Calculated properties

layered hexagonal AlN, +1.5% isotropic strain within the (10-10) plane
functional: r²SCAN
calculated minimum vertical band gap: 3.863 eV
lab value: AlN (F-43m): smallest direct gap 5.93 eV (film, spectroscopic ellipsometry)

MnB2VO6 [R-3], +2.25% shear strain between [11-20] and [1-100]
functional: vdW-DF-C09
near-Fermi-level density of states (DOS, window half-width ≈ 0.2 eV): 0.430 states/eV per atom
electron spin polarization in an energy window around E_F: 100 %
largest atomic spin magnetic moment: 4.061 Bohr magnetons
strain energy: 1.405 meV atom⁻¹
shearing stress (τ): 2.269 GPa